r²SCAN+rVV10 predicts that neutral interstitial fluorine (F_i) in artroeite (H2PbAlO2F3) (36-atom supercell) has a calculated width of the largest electronic gap close to E_F of 4.378 eV and a calculated highest occupied to lowest unoccupied eigenvalue gap of 0.524 eV.

HISS+SOC predicts that the (100) face of LaRhSn3 in #107 (thickness t = 7.1 Å) has a calculated energy gap of 0.00 eV.

SevenNet-0 (machine-learned potential) predicts that Ti substituting for Ta in Ta2W3Mo2 in C2/m (1 in 8) has an energy of substitution of -0.14 eV.

PBEsol predicts that La2Ag2SiSn in #156 has a volume of 24.1 Å³/atom.

PET-OMat-S (machine-learned potential) gives Cd substituting for Au in MgScPtAu in F-43m (1 in 16) an energy of substitution of 0.95 eV.

PBEsol gives a neutral vacant lanthanum site (Va_La) in MgLaPd2 in #166 (64-atom simulation cell, with respect to the elemental phases) (remark: doubtful) a ΔE_f of 3.78 eV.

LDA gives a neutral vacant zirconium site (Va_Zr) (site 3 of 3) in Zr3SeTe5 in #156 (36-atom supercell) an electronic DOS in a window of about ±0.4 eV centered on the Fermi energy of 0.439 states/eV per atom.

r2SCAN predicts that the (11-20) face of TaTiSi2 in #166 (thickness t = 7.1 Å) has a calculated energy gap of 0.00 eV.

r2SCAN gives Zr4CS in #10 a cell parameter a of 5.470 Å, a lattice parameter b of 3.408 Å, a c of 6.064 Å, a crystal density of 6.009 g/cm³, an average nearest-neighbour interatomic distance of 2.361 Å and an average distance between S and its 6 nearest neighbours of 2.543 Å.

HSE06 predicts that an indium substitutional on palladium (In_Pd) in Y4Pd2Ag in #166 (sublattice concentration 1/8) has an energy of substitution of 0.69 eV.

HSE06 gives a lithium substitutional on silicon (Li_Si) (site 1 of 2) in 4H-carborundum (sublattice concentration 1/16) (remark: doubtful: a hybrid seldom loses a moment, so this one has probably kept a false state from its start) a calculated width of the largest electronic gap close to E_F of 1.715 eV, a calculated highest occupied to lowest unoccupied eigenvalue gap of 0.000 eV, a net spin magnetisation per cell of 0.000 μ_B and a maximum atom-resolved spin moment of 0.001 μ_B. When undoped SiC (4H, P63mc) is measured, the band gap is 3.2 eV (scanning tunnelling spectroscopy).

HSE06 predicts that CaCu6Si2 in #123 has an electronic DOS in a window of about ±0.4 eV centered on the Fermi energy of 0.228 states/eV per atom.

r2SCAN predicts that a gallium substitutional on silicon (Ga_Si) (site 1 of 4) in PbSi2C3 in #156 (sublattice concentration 1/12) has a cell parameter a of 3.291 Å, a c of 16.51 Å, a mean dopant-site bond length (CN = 4) of 2.080 Å and a volume change per atom of 0.902 %.

OFR2 predicts that ordered NbMo2.5W0.5 in #71 has a calculated energy gap of 0.00 eV.

HSE06 gives the (010) face of GaAlBAs3 in #8 (thickness t = 7.5 Å) an ionization energy of 5.50 eV.

MACE-MPA-0 (machine-learned potential) predicts that a silicon substitutional on gallium (Si_Ga) in Ga2Se5 in #87 (sublattice concentration 1/8) has an energy of substitution of 0.25 eV.

r2SCAN gives a neutral Pd vacancy (next to 4 Ni and 8 Pd) in Pd3Ni in P4/mmm (32-atom cell) an electronic DOS in a window of about ±0.4 eV centered on the Fermi energy of 0.981 states/eV per atom, an electron spin polarization in an energy window around E_F of -36.93 %, a net spin magnetisation per cell of 13.89 μ_B and a maximum atom-resolved spin moment of 1.127 μ_B.

HISS predicts that the (110) surface of Ag4CuIn in P4/mmm (4.2 Å film) has a calculated energy gap of 0.00 eV.

r2SCAN predicts that the (10-10) face of Ag2V3S6Te in #189 (thickness t = 9.4 Å) has a vacuum work function of 4.73 eV.

SCAN+rVV10 gives La2OS2 in #72 a calculated width of the largest electronic gap close to E_F of 1.426 eV and a calculated highest occupied to lowest unoccupied eigenvalue gap of 1.426 eV.

MS2 gives a beryllium substitutional on aluminum (Be_Al) (site 1 of 2) in D022 tantalum trialuminide (dopant: Be, 16.7%) an electronic DOS in a window of about ±0.4 eV centered on the Fermi energy of 0.273 states/eV per atom.

HSE06 gives a neutral vacant antimony site (Va_Sb) in Nb5Ga2Sb in #140 (32-atom supercell) an electronic DOS in a window of about ±0.4 eV centered on the Fermi energy of 0.435 states/eV per atom.

PET-MAD-S 1.6 (machine-learned potential) gives Pb2Ge5Se5Te2 in #44 a volume of 26.9 Å³/atom.

PBEsol predicts that Sb substituting for Ge in Ba4GeP in Fddd (1 in 4) has an electronic DOS in a window of about ±0.4 eV centered on the Fermi energy of 0.660 states/eV per atom.

HSE06 gives the (100) face of CsRbOsO4 in #82 (thickness t = 13.2 Å) an average nearest-neighbour interatomic distance of 2.068 Å, a film thickness t from the outermost nuclear positions of 11.91 Å and a minimum nearest-neighbour distance of 1.748 Å.

PET-OMat-S+D3(BJ) (machine-learned potential) predicts that the (10-10) surface of LiCl in P63/mmc (12.3 Å film) has a surface energy of 0.48 J m⁻².

HSE06 predicts that an iodine substitutional on tellurium (I_Te) in Ag2ZnSiTe4 in #82 (sublattice concentration 1/20) (remark: doubtful) has a calculated width of the largest electronic gap close to E_F of 0.764 eV.

PBEsol gives geikielite (magnesium titanium trioxide) in #148 a calculated width of the largest electronic gap close to E_F of 3.640 eV and a calculated highest occupied to lowest unoccupied eigenvalue gap of 3.640 eV. Experiment gives MgTiO3 (R-3) a band gap of 3.7 eV (298 K).

N12 predicts that the (100) face of Ti2RuSi2 in #127 (thickness t = 6.1 Å) has an electronic DOS in a window of about ±0.2 eV centered on the Fermi energy of 0.771 states/eV per atom.

PBEsol gives a bromine substitutional on chlorine (Br_Cl) in CuH3NCl in #199 (sublattice concentration 1/8) a calculated width of the largest electronic gap close to E_F of 2.144 eV and a calculated highest occupied to lowest unoccupied eigenvalue gap of 2.144 eV.

HSE06 gives the (10-10) face of LaRh2NiGa4 in #166 (thickness t = 6.0 Å) an electronic DOS in a window of about ±0.2 eV centered on the Fermi energy of 0.469 states/eV per atom.

r2SCAN gives CuInTeS in Cc a volume of 25.4 Å³/atom.